{"compound": "HgPbO3", "space_group": "R-3", "system": "(11-20) surface, 8.7 Å film", "method": "SCAN", "remark": "doubtful: it includes the strain energy of another functional's geometry", "specific surface energy [J/m²]": 0.86}
{"compound": "ErTiGe", "space_group": "P4/nmm", "method": "r2SCAN+SOC", "total magnetic moment per atom [μB per atom]": 1.16, "experiment": "saturation moment per atom 2.767 μB (polycrystal, in a saturating field, 2 K, magnetisation isotherm up to 7 T)"}
{"compound": "L12 PtNi3", "space_group": "Pm-3m", "system": "(111) surface, 4.2 Å film", "method": "LDA", "density of states within about 0.2 eV of the Fermi energy [states/eV per atom]": 1.783, "electron spin polarization in an energy window around EF [%]": -71.91, "max. atomic spin moment ms [μB]": 0.740, "magnetocrystalline anisotropy energy (positive for an easy axis) [meV atom⁻¹]": -0.018, "magnetocrystalline anisotropy energy per unit film area (positive for an easy axis) [mJ/m²]": -0.103, "orbital moment m_orb of the most strongly magnetic element [μB]": 0.021}
{"compound": "As₃Ge₂Li", "space_group": "Imm2", "method": "PBEsol", "Debye characteristic temperature from elastic data [K]": 255.3}
{"compound": "Al₈CuRu₃", "space_group": "Immm", "system": "(010) surface plane, 8.3 Å slab", "method": "PBEsol", "density of states within about 0.2 eV of the Fermi energy [states/eV per atom]": 0.376}
{"compound": "Ca3Nb2O8", "space_group": "C2/m", "method": "r2SCAN", "average distance between Nb and its 4 nearest neighbours [angstrom]": 1.851}
{"compound": "MgBiO3", "space_group": "R-3", "system": "(11-20) surface, 11.1 Å film", "method": "r2SCAN+D3(BJ)-ATM", "theoretical band-gap energy [eV]": 1.48}
{"compound": "Co₃Ni₂Pt₄", "system": "(100)-oriented film, thickness: approx. 8 Å, indexing: ordered cell, substitution: Al for outermost Pt", "method": "HSE06", "electron work function [eV]": 4.24}
{"compound": "Co₂Ni₂Pd", "space_group": "R3m", "method": "TM", "remark": "doubtful: it includes the strain energy of another functional's geometry", "E_f [eV/atom]": 0.08}
{"compound": "Ba₃Fe₂O₅Te", "space_group": "P4/mmm", "method": "HSE06", "remark": "not the ground state", "max. atomic spin moment ms [μB]": 4.058}
{"compound": "Ge₈NbTi₃", "space_group": "C222", "system": "Hf at the Ti position (site 2 of 2), 1/6 substitution", "method": "PBEsol", "substitution energy [eV]": 0.03}
{"compound": "As₂CdHg₄I₄", "space_group": "P2₁", "method": "HSE06", "theoretical largest energy gap near the Fermi level [eV]": 1.522, "theoretical energy gap between occupied and unoccupied states [eV]": 1.522}
{"compound": "GaGe₂Ir", "space_group": "Cmcm", "method": "r2SCAN+SOC", "E_f [eV/atom]": -0.18}
{"compound": "Ge6TeSe5", "space_group": "Cm", "method": "PBEsol", "E_f [eV/atom]": -0.22}
{"compound": "In₄Mg₅Pd₄", "space_group": "P1̄", "system": "neutral vacant Mg site (site 1 of 2), periodic cell with 26 atoms", "method": "r2SCAN", "remark": "doubtful", "density of states within about 0.4 eV of the Fermi energy [states/eV per atom]": 0.292}
{"compound": "Bi₂Li₄Sr", "space_group": "R3̄m", "system": "neutral vacant Sr site, periodic cell with 49 atoms", "method": "r2SCAN+rVV10", "theoretical largest energy gap near the Fermi level [eV]": 0.944, "theoretical energy gap between occupied and unoccupied states [eV]": 0.000}
{"compound": "ordered Mg₀.₅Zn₀.₅S₀.₇₅Se₀.₂₅", "space_group": "Pm", "system": "Te at the S position (site 1 of 3), 1/12 substitution", "method": "DD-r2SCANH", "theoretical largest energy gap near the Fermi level [eV]": 4.023, "theoretical energy gap between occupied and unoccupied states [eV]": 4.023}
{"compound": "Ba₃Bi₄Sc₂", "space_group": "C2/m", "method": "PET-MAD-S 1.6 (machine-learned potential)", "volume per atom [Å³/atom]": 40.1}
{"compound": "AuLaYZn", "space_group": "P4mm", "system": "(110) surface plane, 5.1 Å slab", "method": "r2SCAN+SOC", "specific surface energy [J/m²]": 1.00}
{"compound": "cubic NZr", "system": "Ru at the Zr position, doped with 3.7% ruthenium", "method": "r2SCAN", "lattice parameter a [angstrom]": 4.577, "mean dopant–neighbour distance over the 6 closest atoms [angstrom]": 2.269, "change in average atomic volume [%]": -0.612}
{"compound": "AsNbO₄", "space_group": "Pc", "system": "P at the O position (site 3 of 4), 1/16 substitution", "method": "PBEsol+SOC", "total spin moment per cell [μB]": 1, "max. atomic spin moment ms [μB]": 0.357, "magnitude of the largest atomic orbital magnetic moment [μB]": 0.001}
{"compound": "Fe₂PdPtSi₂", "space_group": "P4mm", "system": "Mn at the Fe position, 1/8 substitution", "method": "r2SCAN", "lattice parameter a [angstrom]": 3.552, "cell parameter along the c axis [angstrom]": 6.237, "mean dopant–neighbour distance over the 8 closest atoms [angstrom]": 2.479, "change in average atomic volume [%]": 0.586}
{"compound": "Co₄MnNi₂", "space_group": "Cm", "method": "r2SCAN", "total magnetic moment per atom [μB per atom]": 1.75}
{"compound": "AuCsI₄O₁₂", "space_group": "C2", "system": "neutral vacant I site (site 1 of 2), relative to the pure elements, supercell of 36 atoms", "method": "HSE06", "remark": "doubtful: it includes the strain energy of another functional's geometry", "ΔEf [eV]": 3.29}